Calculated properties

vdW-DF-C09 predicts that Co₇Mo (space group P-6m2, hexagonal) (remark: doubtful: it includes the strain energy of another functional's geometry) has a ΔE_f of 0.0 eV per atom.
MS2 gives In₂GaN₃ (space group Imm2, orthorhombic) a volume of 14 Å3/atom.
LC-ωPBE gives AgCNS (space group C2/c, monoclinic) (ε_biax = -1.5% in the (100) plane) a calculated band gap E_g of 8.5 eV. When AgCNS (C2/c) is measured, the band gap is 3.4 eV (powder, nanostructure, diffuse reflectance).
r2SCAN gives GaW₄Te₄Se₄ (space group F-43m, cubic) a calculated band gap E_g of 0.0 eV.
PET-OMat-S (machine-learned potential) gives Ir₃UB₂ (space group P6/mmm, hexagonal) (+1% uniaxial strain parallel to [0001]) (remark: without LO-TO splitting) a highest-frequency Γ mode without LO–TO splitting of 649 cm⁻¹.
rVV10 predicts that NbMo₂WSe₈ (space group P3m1, trigonal) has an average DOS within approximately ±0.4 eV of the Fermi level of 0.255 states/eV per atom, a Voigt–Reuss–Hill shear modulus of 28.64 GPa, a Hill Young's modulus E_H of 72.03 GPa, a C11 of 155.5 GPa, a C12 of 43.03 GPa and a C13 of 14.01 GPa.
PBEsol+DMFT predicts that PtCoGe₈ (space group C222, orthorhombic) has a largest long-lived d-shell local moment in the paramagnetic state of 0.083 μB, a maximum short-time (τ = 0) d-shell moment of 1.357 μB and a quasiparticle mass renormalisation of 1.053.
r2SCAN gives Mo₃Nb₅ (space group P4/mmm, tetragonal) (-1.6% uniaxial strain parallel to [001]) a lattice constant a of 3.245 Å, a unit cell dimension c of 12.81 Å, a density of 9.261 g/cm³, an average nearest-neighbor distance ⟨d_NN⟩ of 2.771 Å, a minimum first-shell coordination distance d_min of Nb of 2.762 Å and a longest Nb bond length in the first coordination shell of 3.269 Å.
PET-OMat-S (machine-learned potential) gives Pd₅FeCr₆ (space group Immm, orthorhombic) a volume of 14 Å3/atom.
rSCAN gives AlTi₂N (space group P6₃/mmc, hexagonal) a calculated band gap E_g of 0.0 eV. As measured, it has a band gap of 0 eV (MAX phase, a metal, no gap).
PBEsol predicts that SrCu4Ge3 (space group P4/mmm) (remark: without LO-TO splitting) has a highest-frequency Γ mode without LO–TO splitting of 227 cm⁻¹.
MACE-MPA-0 (machine-learned potential) gives Pb3Hg3S4Te2 (space group P3m1) (remark: without LO-TO splitting) a highest-frequency Γ mode without LO–TO splitting of 219 cm⁻¹.